Simulation summary

| compound | space group | system | method | remark | result | expt. |
|---|---|---|---|---|---|---|
| trigonal TaVC | P3m1 | - | RPBE | - | mean atomic volume 12.7 Å³/atom | - |
| tetragonal AuAs3 | P4/mmm | - | GGA-PBEsol | - | mean atomic volume 19.6 Å³/atom | - |
| orthorhombic W2RuPt | Pmm2 | - | SevenNet-l3i5 (machine-learned potential) | - | formation energy per atom -0.16 eV per atom | - |
| orthorhombic CoAg2Cu | Pmm2 | - | EAM (force field) | - | softest optical mode frequency at q = 0 (negative if unstable) 83.69 1/cm | - |
| PdAu | Fd-3m | - | GGA-PBEsol | - | mean density of states in a window of roughly ±0.4 eV centred on EF 0.656 states/eV per atom; total energy with respect to the R-3m-ordered phase -1.459 meV per atom | - |
| hexagonal TaP | P-6m2 | using the MoP cell parameters | GGA-PBE | - | elastic stiffness constant C13 252.0 GPa; elastic stiffness constant C33 569.5 GPa; elastic stiffness constant C44 270.1 GPa | - |
| monoclinic In3As2Sb | Cm | - | SevenNet-0 (machine-learned potential) | without LO-TO splitting | ω_max(Γ) 196 1/cm | - |
| monoclinic YScGa4N6 | Cm | biaxial ε∥ = +0.8%, (100) plane | GGA-PBEsol | - | mean atomic volume 12.8 Å³/atom | - |
| tetragonal CsKSnCl6 | P4/nmm | - | GGA-PBEsol | - | density 3.201 g/cm3; mean nearest-neighbor separation 2.690 angstrom; a-axis length 7.191 angstrom; c 10.10 angstrom | - |
| rhombohedral YScIn2N4 | R-3m | ordering with R-3m symmetry, 0% of pairs unlike | DFT-LDA | - | theoretical energy gap 0.86 eV | - |
| Hf3SiO8 | P2/m | - | PW91 | - | theoretical energy gap 3.08 eV | - |
| trigonal Al5GaN6 | P31m | - | GGA-PBEsol | - | formation energy per atom -1.37 eV per atom | - |
| tetragonal CeFeIrP2 | I-4m2 | - | GGA-PBE | - | density 9.334 g/cm3; mean nearest-neighbor separation 2.461 angstrom; a-axis length 3.878 angstrom; ⟨dNN⟩ (Ir site, 4-fold coordination) 2.305 angstrom | - |
| 24R-SiC | R3m | -1.5% biaxial strain in the (0001) plane, other dimensions held | PET-MAD-S 1.6+D3(BJ) (machine-learned potential) | - | elastic strain energy 8.476 meV per atom; mean in-plane stress (negative in compression) -9.144 GPa | - |
| half-Heusler NbCoSb | F-43m | +0.8% biaxial strain in the (001) plane | r²SCAN | - | average Fermi velocity 2.184 10⁵ m/s; elastic strain energy 2.026 meV per atom; mean in-plane stress (negative in compression) 2.404 GPa | - |
| monoclinic RuNiGeSi | P21/m | biaxial ε∥ = +1.5%, (010) plane | PET-OMat-S (machine-learned potential) | - | mean atomic volume 13.9 Å³/atom | - |
| NbNiSi | F-43m | - | AM05 | - | formation energy per atom -0.41 eV per atom | - |
| CdO | - | sheet, on the lattice of SnO | TPSS | - | E_vac − E_CBM 4.68 eV | - |
| cubic RuCuAl | F-43m | - | PET-OMat-S (machine-learned potential) | - | elastic stiffness constant C11 113.3 GPa; elastic stiffness constant C12 126.2 GPa; elastic stiffness constant C44 -13.85 GPa | - |
| 1T-CrS2 | - | - | MACE-MPA-0 (machine-learned potential) | doubtful: it includes the strain energy of another functional's geometry | total energy with respect to the R-3m structure -19.42 meV per atom | - |
| rhombohedral W2Rh2C | R-3m | biaxial ε∥ = -1.5%, (0001) plane | GGA-PBEsol | - | a-axis length 2.800 angstrom; c 27.85 angstrom; density 15.42 g/cm3; mean nearest-neighbor separation 2.340 angstrom; shortest bond length from C to its first coordination sphere 2.122 angstrom; longest C–neighbour distance in the first coordination sphere 2.122 angstrom | - |
| cubic LiHgP | F-43m | biaxial ε∥ = +3%, (111) plane | PBE+D3(BJ) | - | softest optical mode frequency at q = 0 (negative if unstable) 141.2 1/cm | - |
| orthorhombic Sr2BiTaO6 | Amm2 | - | HSE06@PBE | - | theoretical energy gap 4.45 eV | - |
| tetragonal Cs3TiF7 | P4/mbm | biaxial ε∥ = -2.4%, (001) plane | GGA-PBE | - | strain along the (001) plane normal 2.168 % | - |
| W6FeNi | Pm-3 | - | SevenNet-l3i5 (machine-learned potential) | - | compression modulus 229 GPa | - |
| B4 MgO | - | uniaxial strain ∥ [0001]: +2.4%, transverse dimensions constant | GW (G0W0 from PBE) | - | theoretical min. direct gap 5.595 eV | unstrained MgO (Fm-3m): band gap = 7.8 eV (direct) |
| ferroelectric LiNbO3 | R3c | - | MACE-MPA-0 (machine-learned potential) | - | mean atomic volume 11.2 Å³/atom | volume = 10.62 Å³/atom (300 K, diffraction) |
| hcp Ni | P63/mmc | - | WC | - | mean density of states in a window of roughly ±0.2 eV centred on EF 1.970 states/eV per atom; spin polarization near the Fermi level -82.24 %; largest local spin magnetic moment μ_spin 0.641 μ_B | Ni (Fm-3m): ordered moment = 0.62 μB (for Ni, neutron scattering) |
| β-PdZn | P4/mmm | - | r²SCAN | - | mean atomic volume 14.0 Å³/atom | volume = 14.06 Å³/atom (diffraction) |
| pyrophanite (MnTiO3) | R-3 | - | PBE+U | - | largest local spin magnetic moment μ_spin 4.493 μ_B | ordered moment = 4.55 μB (I, for Mn, neutron diffraction) |
| Ca4PSbO | I4mm | - | GGA-PBE | - | electron band mass 0.25 m₀ | - |
| monoclinic InGa3Se4 | Cm | +1.5% uniaxial deformation along [100] | PBE+D3 | - | theoretical min. direct gap 0.752 eV | - |